First-principles data

Calculations on GaInS3 (Cc) with DFT-r2SCAN yield an energy of formation of -0.76 eV per atom.

With r2SCAN+rVV10, we obtain for RuVO5 (Pmm2) a net moment of 0.00 μB per atom.

With DFT-r2SCAN, we obtain for CoTi4C2 (Cmcm) a density of 5.30 g/cm³, an energy above competing phases of 94 meV/atom, a cohesive energy of 6.19 eV/atom and a states at Fermi level of 0.39 per eV per atom.

With DFT-r2SCAN, we obtain for Zr2InSiN5 (C2/c) a volume of 12.4 Å³ per atom.

With DFT-r2SCAN, we obtain for Nb7Ge3 (P63/mmc) a density of 8.18 g/cm³, an energy above competing phases of 249 meV/atom, a cohesive energy of 5.88 eV/atom and a states at Fermi level of 0.95 per eV per atom.

With r2SCAN+rVV10, we obtain for Sn2Cu2O5 (Pc) a volume of 12.0 Å³ per atom.

Calculations on Zn4SiN4 (Pbca) with DFT-r2SCAN yield a density of 5.53 g/cm³, an energy above competing phases of 30 meV/atom and a cohesive energy of 3.72 eV/atom.

With DFT-r2SCAN, we obtain for PdGd2BaO5 (P4/mbm) a volume of 14.3 Å³ per atom. As measured, it has a volume of 14.25 Å³/atom (diffraction).

Calculations on Nb2SiO7 (F222) with r2SCAN+rVV10 yield a net moment of 0.00 μB per atom.

With r2SCAN+rVV10, we obtain for Sn2OS3 (P21/m) a density of 4.57 g/cm³, an energy above competing phases of 93 meV/atom and a cohesive energy of 3.96 eV/atom.

With DFT-r2SCAN, we obtain for AlCoO3 (R-3) a volume of 8.5 Å³ per atom.

Calculations on Cu3CaGe4O12 (Im-3) with r2SCAN+U yield an energy of formation of -1.74 eV per atom.

With r2SCAN+rVV10, we obtain for CuAg2PO4 (P21/c) a density of 6.29 g/cm³, an energy above competing phases of 78 meV/atom and a cohesive energy of 4.44 eV/atom.

With DFT-HSE06, we obtain for GeReO4 (P21/c) a largest atomic moment of 1.42 μB, a magnetisation of 0.00 T and a lead of parallel spins over the best other order of -149 meV per magnetic atom.

Calculations on Mn4MgGe3 (P4/nmm) with DFT-r2SCAN yield a volume of 16.6 Å³ per atom.

With r2SCAN+rVV10, we obtain for VMo3Se8 (P-6m2) a volume of 20.7 Å³ per atom.

Calculations on RuCu2O5 (Imma) with DFT-r2SCAN yield an energy of formation of -0.76 eV per atom.

With r2SCAN+rVV10, we obtain for KCuTe (P63/mmc) a density of 4.55 g/cm³, an energy above competing phases of -2 meV/atom and a cohesive energy of 3.20 eV/atom.

With DFT-r2SCAN, we obtain for ZrGe7 (Pmma) an energy of formation of -0.04 eV per atom.

With r2SCAN+DMFT at 600 K with a fixed double counting, paramagnetic, we obtain for Nb12Mn3Sn (Fm-3) (double counting: fixed, bands: r2scan, kelvin: 600) a paramagnet's gap by DMFT of 0.0 eV, a mass enhancement by DMFT of 1.31, an electronic heat capacity coefficient γ by DMFT, per formula unit of 53.5 mJ/(mol K²), a paramagnet's largest lasting local moment along one axis by DMFT of 0.93 μB and a largest instantaneous local moment along one axis by DMFT of 2.32 μB.

Calculations on NaCuVF7 (C2/c) with r2SCAN+U yield an energy of formation of -2.70 eV per atom.

Calculations on VSnGa2O4 (P2/c) with r2SCAN+U+rVV10 yield a density of 5.20 g/cm³, an energy above competing phases of 90 meV/atom and a states at Fermi level of 0.05 per eV per atom.

With r2SCAN+rVV10, we obtain for WSc2MgTe6 (C2/m) a volume of 28.7 Å³ per atom.

With DFT-r2SCAN, we obtain for Sr5P2O2 (Pbcm) an energy of formation of -1.99 eV per atom.